First-principles data

orthorhombic Ba<sub>2</sub>B<sub>2</sub>O<sub>5</sub> (Immm, No. 71) was studied in r2SCAN shifted to the HSE06 gap, where its refractive index at 589 nm (along a) equals 1.59, its refractive index at 589 nm (along b) equals 1.66 and its refractive index at 589 nm (along c) equals 1.67.
Within r2SCAN shifted to the HSE06 gap, orthorhombic Cs<sub>2</sub>LiCuH<sub>4</sub> (Fddd, No. 70) is found to have a refractive index at 589 nm (along a) of 1.99, a refractive index at 589 nm (along b) of 1.96 and a refractive index at 589 nm (along c) of 1.92.
tetragonal Rb<sub>2</sub>TcClF<sub>5</sub> (I4mm, No. 107) was studied in r2SCAN shifted to the HSE06 gap, where its refractive index at 589 nm (across c) equals 1.56 and its refractive index at 589 nm (along c) equals 1.63.
Within r2SCAN+U shifted to the HSE06 gap, rhombohedral CaMn<sub>2</sub>HfO<sub>6</sub> (R3, No. 146) is found to have a refractive index at 589 nm (across c) of 2.95 and a refractive index at 589 nm (along c) of 3.29.
tetragonal Ba<sub>5</sub>Eu<sub>8</sub>Zn<sub>4</sub>O<sub>21</sub> (I4/m, No. 87) was studied in r2SCAN shifted to the HSE06 gap, where its refractive index at 589 nm (across c) equals 2.13 and its refractive index at 589 nm (along c) equals 2.18.
HgMnBr3 (C2/m) was studied in r2SCAN+U+rVV10 shifted to the HSE06 gap, where its refractive index at 589 nm (at 26° from c) equals 2.08, its refractive index at 589 nm (along b) equals 2.14 and its refractive index at 589 nm (at 20° from a) equals 2.58.
Within r2SCAN+rVV10 shifted to the HSE06 gap, BaIn2Br6 (R3) is found to have a refractive index at 589 nm (across c) of 2.14 and a refractive index at 589 nm (along c) of 2.13.
Within r2SCAN+rVV10 shifted to the HSE06 gap, triclinic C<sub>16</sub>H<sub>9</sub>ClO<sub>4</sub> (P-1, No. 2) is found to have a refractive index at 589 nm (at 51° from b) of 1.69, a refractive index at 589 nm (at 25° from a) of 1.87 and a refractive index at 589 nm (at 34° from c) of 2.27.
Within r2SCAN+rVV10 shifted to the HSE06 gap, monoclinic C<sub>10</sub>H<sub>18</sub>Cl<sub>2</sub>N<sub>2</sub>O<sub>4</sub>Zn (C2/c, No. 15) is found to have a refractive index at 589 nm (nearly perpendicular to the ab plane) of 1.59, a refractive index at 589 nm (along b) of 1.65 and a refractive index at 589 nm (at 6° from a) of 1.66.
Within r2SCAN+rVV10 shifted to the HSE06 gap, orthorhombic Sr<sub>2</sub>ZnSbP (Cmc2<sub>1</sub>, No. 36) is found to have a refractive index at 589 nm (along a) of 3.95, a refractive index at 589 nm (along b) of 3.46 and a refractive index at 589 nm (along c) of 3.73.
monoclinic C<sub>6</sub>H<sub>4</sub>CaN<sub>2</sub>O<sub>5</sub> (P2<sub>1</sub>/c, No. 14) was studied in r2SCAN+rVV10 shifted to the HSE06 gap, where its refractive index at 589 nm (at 24° from a) equals 1.54, its refractive index at 589 nm (at 48° from c) equals 1.81 and its refractive index at 589 nm (along b) equals 1.87.
Within r2SCAN+rVV10 shifted to the HSE06 gap, triclinic RbH<sub>2</sub>ICl<sub>8</sub> (P-1, No. 2) is found to have a refractive index at 589 nm (at 30° from a) of 2.15, a refractive index at 589 nm (at 33° from c) of 2.16 and a refractive index at 589 nm (at 54° from b) of 2.21.
monoclinic CsKZnSn (P2<sub>1</sub>/m, No. 11) was studied in r2SCAN shifted to the HSE06 gap, where its refractive index at 589 nm (at 18° from a) equals 3.46, its refractive index at 589 nm (along b) equals 4.21 and its refractive index at 589 nm (at 39° from c) equals 4.57.
Within r2SCAN+U+rVV10 shifted to the HSE06 gap, monoclinic CsSrMnCl<sub>6</sub> (C2, No. 5) is found to have a refractive index at 589 nm (at 39° from a) of 1.66, a refractive index at 589 nm (at 44° from c) of 1.85 and a refractive index at 589 nm (along b) of 1.87.
monoclinic C<sub>9</sub>H<sub>10</sub> (P2<sub>1</sub>/c, No. 14) was studied in r2SCAN+rVV10 shifted to the HSE06 gap, where its refractive index at 589 nm (along b) equals 1.67, its refractive index at 589 nm (at 33° from a) equals 1.80 and its refractive index at 589 nm (at 50° from c) equals 2.09.
orthorhombic BaCeCuSe<sub>2</sub>S (Cmcm, No. 63) was studied in r2SCAN+rVV10 shifted to the HSE06 gap, where its refractive index at 589 nm (along a) equals 2.46, its refractive index at 589 nm (along b) equals 2.38 and its refractive index at 589 nm (along c) equals 2.46.
triclinic SrMoO<sub>3</sub>(SeO<sub>3</sub>) (P-1, No. 2) was studied in r2SCAN shifted to the HSE06 gap, where its refractive index at 589 nm (at 34° from c) equals 2.02, its refractive index at 589 nm (at 48° from a) equals 2.06 and its refractive index at 589 nm (at 17° from b) equals 2.18.
monoclinic K<sub>2</sub>Hg<sub>2</sub>Te<sub>2</sub>S (C2/m, No. 12) was studied in r2SCAN+rVV10 shifted to the HSE06 gap, where its refractive index at 589 nm (along b) equals 2.84, its refractive index at 589 nm (at 21° from a) equals 2.97 and its refractive index at 589 nm (at 56° from c) equals 3.44.
tetragonal Cs<sub>2</sub>AuBr<sub>7</sub> (I4/mmm, No. 139) was studied in r2SCAN+rVV10 shifted to the HSE06 gap, where its refractive index at 589 nm (across c) equals 3.45 and its refractive index at 589 nm (along c) equals 3.17.
Within r2SCAN shifted to the HSE06 gap, monoclinic Ca<sub>7</sub>NbSi<sub>2</sub>N<sub>9</sub> (P2<sub>1</sub>/m, No. 11) is found to have a refractive index at 589 nm (at 21° from c) of 2.31, a refractive index at 589 nm (at 19° from a) of 2.37 and a refractive index at 589 nm (along b) of 2.41.
rhombohedral CoAlO<sub>3</sub> (R-3, No. 148) was studied in r2SCAN+U shifted to the HSE06 gap, where its refractive index at 589 nm (across c) equals 2.20 and its refractive index at 589 nm (along c) equals 2.24.
β-Zn<sub>3</sub>(BO<sub>3</sub>)(PO<sub>4</sub>) was studied in r2SCAN shifted to the HSE06 gap, where its refractive index at 589 nm (across c) equals 1.72 and its refractive index at 589 nm (along c) equals 1.70.
Within r2SCAN+rVV10 shifted to the HSE06 gap, monoclinic C<sub>12</sub>H<sub>12</sub>CuN<sub>10</sub>O<sub>2</sub> (P2<sub>1</sub>/c, No. 14) is found to have a refractive index at 589 nm (at 33° from c) of 1.47, a refractive index at 589 nm (along b) of 1.86 and a refractive index at 589 nm (at 23° from a) of 1.92.
AuSbCl6 (P-1) was studied in r2SCAN+rVV10 shifted to the HSE06 gap, where its refractive index at 589 nm (at 43° from c) equals 2.01, its refractive index at 589 nm (at 53° from a) equals 2.20 and its refractive index at 589 nm (at 32° from b) equals 4.22.
Within r2SCAN+rVV10 shifted to the HSE06 gap, LaZnInSe3 (Cmcm) is found to have a refractive index at 589 nm (along a) of 3.14, a refractive index at 589 nm (along b) of 3.19 and a refractive index at 589 nm (along c) of 2.94.
Within r2SCAN+U+rVV10 shifted to the HSE06 gap, rhombohedral Tl<sub>2</sub>NiMn<sub>2</sub>O<sub>6</sub> (R-3, No. 148) is found to have a refractive index at 589 nm (across c) of 2.76 and a refractive index at 589 nm (along c) of 2.65.
monoclinic C<sub>11</sub>H<sub>15</sub>N<sub>3</sub>O<sub>2</sub> (C2/c, No. 15) was studied in r2SCAN+rVV10 shifted to the HSE06 gap, where its refractive index at 589 nm (at 21° from c) equals 1.59, its refractive index at 589 nm (along b) equals 1.87 and its refractive index at 589 nm (at 17° from a) equals 2.28.
rhombohedral Rb<sub>4</sub>PtO<sub>2</sub> (R-3m, No. 166) was studied in r2SCAN+rVV10 shifted to the HSE06 gap, where its refractive index at 589 nm (across c) equals 2.19 and its refractive index at 589 nm (along c) equals 2.30.
Within r2SCAN+rVV10 shifted to the HSE06 gap, TlSe-type TlInS2 (I4/mcm) is found to have a refractive index at 589 nm (across c) of 2.92 and a refractive index at 589 nm (along c) of 3.03. When TlInS2 (C2/c) is measured, the refractive index is 2.56 (in the basal plane, 300 K, Wemple-DiDomenico fit to the index from reflection and transmission) and the refractive index is 2.58 (at 1100 nm, in the basal plane, 300 K, reflection and transmission).
Ba2Bi2Se5 (P-3m1) was studied in r2SCAN+rVV10 shifted to the HSE06 gap, where its refractive index at 589 nm (across c) equals 4.08 and its refractive index at 589 nm (along c) equals 3.41.
monoclinic Cs<sub>3</sub>Ce<sub>2</sub>PuSe<sub>6</sub> (C2/m, No. 12) was studied in r2SCAN+rVV10 shifted to the HSE06 gap, where its refractive index at 589 nm (nearly perpendicular to the ab plane) equals 2.08, its refractive index at 589 nm (at 3° from a) equals 2.19 and its refractive index at 589 nm (along b) equals 2.21.
Within r2SCAN shifted to the HSE06 gap, monoclinic Rb<sub>2</sub>(NH<sub>3</sub>)<sub>2</sub>C<sub>2</sub> (C2/m, No. 12) is found to have a refractive index at 589 nm (along b) of 1.64, a refractive index at 589 nm (at 12° from a) of 1.69 and a refractive index at 589 nm (at 22° from c) of 1.74.